Simulation summary

wurtzite cadmium selenide was studied in LDA, where its volume equals 27.8 Å³/atom. Measurements on CdSe (P63mc) find a volume of 28.05 Å³/atom (diffraction).
bismuth oxysulfide (Pnnm, #58) (pressurized to 12 GPa) was studied in mBEEF, where its volume equals 15.9 Å³/atom.
Within PET-OMAD-S (machine-learned potential), A15 Nb3Os (Pm-3n) is found to have a volume of 16.8 Å³/atom. Experimentally, it has a volume of 16.93 Å³/atom (diffraction).
Cd$_{5}$ZnS$_{4}$Se$_{2}$ (Cm, #8) was studied in Stillinger-Weber (force field), where its volume equals 24.9 Å³/atom.
alpha-krypton difluoride (pressurized to 2 GPa) was studied in rVV10, where its volume equals 16.6 Å³/atom.
K₂SeSO₅ (P1) was studied in HSE06, where its volume equals 19.7 Å³/atom.
Within r2SCAN, Cs2Na2SeIBr (I4mm) is found to have a volume of 46.0 Å³/atom.
Within MS1, PdPt2Pb2 (R-3m) is found to have a volume of 20.6 Å³/atom.
Within BLYP, AgAuCd2Ga2Te6 (P1) is found to have a volume of 36.1 Å³/atom.
silicon carbide (Ama2, #40) was studied in PBEsol, where its volume equals 11.1 Å³/atom. As measured, SiC (R3m) has a volume of 10.33 Å³/atom (diffraction).
Within r2SCAN+SOC, In$_{2}$BiSbS$_{4}$ (P2/m, #10) is found to have a volume of 24.4 Å³/atom.
Li$_{2}$CaMg$_{3}$Au$_{6}$ (Cmmm, #65) was studied in HSE03, where its volume equals 18.4 Å³/atom.
Hg$_{4}$ZnS$_{5}$ (I$\bar{4}$m2, #119) (ε_[100] = +0.5%, uniaxial) was studied in PET-OMAD-S (machine-learned potential), where its volume equals 24.0 Å³/atom.
W$_{4}$Nb$_{3}$ (R$\bar{3}$m, #166) was studied in mBEEF, where its volume equals 16.2 Å³/atom.
Within AM05, HfPb$_{2}$GeO$_{8}$ (Pmmm, #47) is found to have a volume of 12.6 Å³/atom.
Within vdW-DF3-opt2, K$_{2}$AgSbO$_{4}$ (I$\bar{4}$, #82) (biaxially strained by +1% in the (001) plane) is found to have a volume of 18.3 Å³/atom.
MnGaO$_{3}$ (P6$_{3}$/mmc, #194) was studied in PBEsol, where its volume equals 10.3 Å³/atom.
Within OFR2, ScInAl$_{2}$N$_{4}$ (P2/m, #10) (biaxially strained by -1% in the (001) plane) is found to have a volume of 10.0 Å³/atom.
ScInY2N4 (Cm) was studied in r2SCAN, where its volume equals 13.4 Å³/atom.
HfTiGaC (P-3m1) was studied in AM05, where its volume equals 14.7 Å³/atom.
Within LDA, BaPtSb (P$\bar{6}$m2, #187) is found to have a volume of 28.1 Å³/atom.
Within HSE06, Zr$_{4}$Cd (I4/mmm, #139) is found to have a volume of 22.7 Å³/atom.
Within r2SCAN, pentacopper silicide (P$\bar{6}$2m, #189) (ε_[11$\bar{2}$0] = -3%, uniaxial) is found to have a volume of 11.5 Å³/atom.
Within PBEsol, Sc2SnS (R-3m) is found to have a volume of 20.1 Å³/atom.
SnPb2Si5 (Cm) was studied in PBEsol, where its volume equals 26.0 Å³/atom.
Within N12, Zn$_{7}$Se$_{2}$Te$_{5}$ (R3m, #160) is found to have a volume of 26.6 Å³/atom.
Within HSE06, Zr$_{2}$TaC$_{2}$ (C2/c, #15) is found to have a volume of 14.6 Å³/atom.
thortveitite (Sc2Si2O7) (C2/m) (-3% biaxial strain in the (100) plane) was studied in PBEsol, where its volume equals 11.1 Å³/atom. As measured, unstrained Sc2Si2O7 (C2/m) has a volume of 11.47 Å³/atom (diffraction).
Within r2SCAN, CGe$_{13}$ (I$\bar{4}$m2, #119) is found to have a volume of 21.1 Å³/atom.
Within rVV10, HfPtSe$_{3}$Te (P3m1, #156) (biaxially strained by +0.75% in the (0001) plane) is found to have a volume of 25.8 Å³/atom.
Within rVV10, 2H-tungsten ditelluride is found to have a volume of 26.6 Å³/atom.
Pb$_{2}$SiGe$_{3}$ (Cm, #8) (pressurized to 2 GPa) was studied in PET-OMat-S (machine-learned potential), where its volume equals 27.8 Å³/atom.